Ta2Cr3NbC6 (#47), +0.75% uniaxial deformation along [010] / PET-OMat-S (machine-learned potential) / cell volume per atom: 10.4 A^3/atom
LiNbO3-type ZnTiO3, +0.5% uniaxial deformation along [1-100] / DFT-PBE / cell volume per atom: 10.7 A^3/atom
MgZnO2 (#123), +0.75% (001) biaxial strain / PET-OMAD-S (machine-learned potential) / cell volume per atom: 9.6 A^3/atom
GeF2 (#92) / DFT-PBEsol / cell volume per atom: 15.9 A^3/atom; vs experiment: GeF2 (P212121): volume 16.73 Å³/atom (diffraction)